Computed values

formula & symmetry & system & theory & remark & result & experimental value \\
\hline
Cd2HgS2Se & Imm2 & - & r2SCAN meta-GGA & - & lowest q = 0 optical phonon frequency ν_opt (minus sign if imaginary) 28.08 1/cm & - \\
cubic IrSiTa & F-43m, no. 216 & - & PET-MAD-S 1.6 (machine-learned potential) & - & compression modulus 208 GPa & - \\
rhombohedral tungsten disulphide & - & [1-100], [11-20] shear strain component = +4.5% & mTASK & - & calculated bandgap energy 1.43 eV & unstrained WS2 (3R, R3m): optical gap 2.07 eV \\
tetragonal PtTiZr2 & P4/mmm, no. 123 & using the Zr2TiNi cell parameters & r2SCAN meta-GGA & - & lowest q = 0 optical phonon frequency ν_opt (minus sign if imaginary) 117.6 1/cm & - \\
Ga2Sc3N5 & C2/m & - & LC-ωPBE & - & cell volume per atom 10.4 A^3/atom & - \\
monoclinic CaAl2O4 (monocalcium aluminate) & P21/m, no. 11 & - & optB86b-vdW & - & formation enthalpy -3.31 eV atom⁻¹ & CaAl2O4 (P21/c): formation enthalpy -560 kcal/mol (298 K) \\
PtPdCoNi & Imma & - & DFT (PBEsol) & - & total magnetic moment per atom 0.85 μB/atom & - \\
monoclinic Ag5Sn & P2/m, no. 10 & - & HISS & - & cell volume per atom 18.5 A^3/atom & - \\
Fe2NiGa & F-43m & - & HSE06 hybrid DFT & doubtful: the run may have ended in a false, metastable or unconverged electronic or spin state & lowest q = 0 optical phonon frequency ν_opt (minus sign if imaginary) -323.2 1/cm & - \\
tetragonal CHN & I4mm & at 3 GPa & rVV10 & without LO-TO splitting & top zone-centre optical mode 3098 1/cm & - \\
monoclinic CsH5K4 & C2/m, no. 12 & - & DFT (PBEsol) & - & lowest q = 0 optical phonon frequency ν_opt (minus sign if imaginary) 46.06 1/cm; mean electronic dielectric constant ε∞ 2.976; mean long-wavelength refractive index 1.725 & - \\
hexagonal GeN2PTi4 & P-6m2, no. 187 & - & PET-OMat-S (machine-learned potential) & - & GH 95.22 GPa; VRH Young's modulus 241.4 GPa; C11 268.1 GPa; C12 102.7 GPa; C13 135.7 GPa; C33 279.7 GPa & - \\
orthorhombic HfSc2Te4 & Cmmm, no. 65 & - & DFT (PBEsol) & - & lowest q = 0 optical phonon frequency ν_opt (minus sign if imaginary) 29.61 1/cm & - \\
BeZn3S4 & R3m & +0.8% uniaxial strain along [1-100] & HSE06 hybrid DFT & - & calculated minimum direct energy gap 3.798 eV & - \\
NaMoTl2F6 & Fm-3m & +1% biaxial strain in the (111) plane & EV93 & - & largest single-site spin moment (m_max) 2.608 Bohr magnetons & - \\
cubic Cu4GaSc & F-43m, no. 216 & - & rev-vdW-DF2 & - & formation enthalpy -0.27 eV atom⁻¹ & - \\
ZnTlAlSe3Te & P1 & -0.5% biaxial strain in the (001) plane & PET-MAD-S 1.6 (machine-learned potential) & - & cell volume per atom 27.6 A^3/atom & - \\
monoclinic AcTe6Tl3Y2 & C2/m, no. 12 & - & r2SCAN meta-GGA & - & directional harmonic mean hole mass ⟨1/mh*⟩⁻¹ 0.246 m₀; E_mix (ref. AcTlTe2 and YTlTe2, both R-3m) 9.552 meV atom⁻¹ & - \\
trigonal Al5As5GaSb & P3m1, no. 156 & (0001) plane strained biaxially by -3% & DFT (PBEsol) & - & energy relative to the unstrained structure 21.36 meV atom⁻¹; avg. in-plane stress (+ = tension) -4.997 GPa & - \\
hexagonal CsO4RbY2 & P-6m2, no. 187 & using the CsRbLa2O4 cell parameters & DFT (PBEsol) & - & ε(0) 46.4 & - \\
NaLi2Zr3Rh3Sn3 & Imm2 & at 9 GPa & r2SCAN meta-GGA & - & cell volume per atom 16.2 A^3/atom & - \\
trigonal NTiV & P3m1, no. 156 & - & DFT (PBEsol) & - & compression modulus 226 GPa & - \\
hexagonal LaSi3Zr & P63/mmc, no. 194 & - & DFT-LDA & - & D(E) averaged from about 0.2 eV below to about 0.2 eV above EF 0.246 states/eV per atom & - \\
tetragonal Lu2MoO6 & I-42m, no. 121 & - & r2SCAN+rVV10 & - & formation enthalpy -3.15 eV atom⁻¹ & - \\
trigonal AlCs2H6Li & P-3m1, no. 164 & - & DFT-LDA & - & mean electronic dielectric constant ε∞ 3.573; mean long-wavelength refractive index 1.890; extraordinary minus ordinary refractive index 0.012 & - \\
cubic MgPdPtZr & F-43m, no. 216 & - & r2SCAN meta-GGA & - & volumetric mass density 10.04 g/cc; average nearest-neighbor distance ⟨dNN⟩ 2.819 Å; lattice parameter a 6.511 Å; average distance from the Mg site to its 8 nearest neighbors 2.819 Å & - \\
monoclinic NbO6Pb2Y & C2/m, no. 12 & - & r2SCAN+rVV10 & - & directional harmonic mean hole mass ⟨1/mh*⟩⁻¹ 0.779 m₀ & - \\
trigonal S2Se2VW & P3m1, no. 156 & - & r2SCAN+D3(BJ) & without LO-TO splitting & top zone-centre optical mode 425 1/cm & - \\
rhombohedral AgAuLaLi & R3m, no. 160 & using the LaPdAuAg cell parameters & DFT (PBEsol) & - & ρ0λ within the basal plane 17.29 10⁻¹⁶ Ω m² & - \\
monoclinic Cl2La2O3Pb2S & Pm, no. 6 & - & r2SCAN meta-GGA & - & cell volume per atom 24.1 A^3/atom & - \\
hexagonal Cu2MgSr & P63/mmc, no. 194 & - & DFT (PBEsol) & - & cell volume per atom 22.3 A^3/atom & - \\
A-type lanthana & - & +1.5% [1-100] uniaxial strain & r2SCAN+SOC & - & cell volume per atom 16.5 A^3/atom & unstrained La2O3 (Ia-3): volume 18.62 Å³/atom (diffraction) \\